First-principles data

Q: What does rev-vdW-DF2 give for ZnGeO2 [C2/m, #12] (at a pressure of 3 GPa)?
A: The calculated band gap is 1.01 eV.

Q: What does WC give for K3GaSe3 [P21/c, #14] (ε_biax = -3% in the (010) plane)?
A: The calculated smallest direct gap is 2.245 eV.

Q: What does PET-OMat-S (machine-learned potential) give for SnBi [R-3m]?
A: The volume is 30.1 Å³ per atom.

Q: What does HSE06@PBE give for InGaN2 [P3m1, #156] (at a pressure of 6 GPa)?
A: The calculated band gap is 1.38 eV.
Measurements on In0.5Ga0.5N (alloy, wurtzite, P63mc) find a band gap of 1.75 eV (film, 295 K, optical absorption).

Task: estimate the DFT (r2SCAN) result for AgAl3 [P4/mmm, #123] (ε_biax = -3% in the (001) plane) (remark: doubtful).
Answer: density of states within about 0.2 eV of the Fermi level 0.319 states/eV per atom and mean Fermi velocity 10.01 10⁵ m/s

Q: What does DFT (r2SCAN) give for TiO2 [P42/mnm, #136] (lattice parameters set to SnO2 values)?
A: The mean distance to the nearest neighbour is 2.055 Å and the mean distance from the Ti site to its 6 nearest neighbours is 2.065 Å.

Q: What does rVV10 give for W3MoSe7Te [Cm, #8]?
A: The formation energy is -0.43 eV per atom.

Q: What does DFT (r2SCAN) give for Cr2Mn5SbO12 [C2/m, #12]?
A: The largest spin moment on one atom is 3.890 μB.

Task: estimate the mBJ result for laffittite (AgHgAsS3).
Answer: electron effective mass 0.63 electron masses

Q: What does DFT (PBEsol) give for Ba2InTaO6 [P4/mmm, #123] (ε_biax = -0.5% in the (110) plane) (remark: doubtful)?
A: The hole mass (harmonic mean over directions) is 0.618 m_e.

Task: estimate the Tersoff (force field) result for SiGe [P21/m] (-2% biaxial strain in the (001) plane) (remark: without LO-TO splitting).
Answer: highest zone-center phonon 534 cm⁻¹
In experiments on Si0.5Ge0.5 (diamond-type random alloy, Fd-3m), the highest zone-centre phonon is 490 cm⁻¹ (film, 300 K, Raman scattering).

Task: estimate the DFT (PBE) result for Ag2CdTl [Pmm2] (-1% uniaxial strain along [100]).
Answer: volume 21.3 Å³ per atom